First-principles data

At the r²SCAN+D4 level, the (11-20) surface of In3GaN4 (space group R3m) (8.6 Å film) (remark: doubtful: it includes the strain energy of another functional's geometry) shows a γ_surf of 1.6 J/m².

According to PBEsol, a neutral N interstitial in HfTa2Si6 (space group C222) (36-atom cell, from the pure elements) has an energy of formation of 0.7 eV.

At the r²SCAN+D3(BJ) level, In₃Se₂S (space group Cm) shows a formation energy of -0.7 eV/atom.

At the LDA level, the (010) surface of InGa2As3 (space group Imm2) (12.2 Å film) shows a γ_surf of 0.8 J/m².

At the LDA level, a neutral V_{Ge} center (next to 2 S and 3 Se) in a sheet of Ge₄SSe₃ (cell size N_atoms = 32) (remark: doubtful) shows a work function φ of 4.9 eV.

According to PET-OMAD-S (machine-learned potential), a P_{Ge} center (site 2 of 3) in Si₂CGe (space group P3m1) (1 out of 9) has an energy of substitution of -1.0 eV.

According to r2SCAN, a (100) slab of Ti₄CN (space group Cmmm) (thickness t = 7.1 Å) (remark: doubtful: it includes the strain energy of another functional's geometry) has a γ_surf of 2.8 J/m².

In experiments on TiN (Fm-3m), the volume is 9.49 Å³/atom (diffraction). According to PBEsol, TiN has a volume of 9 Å3/atom.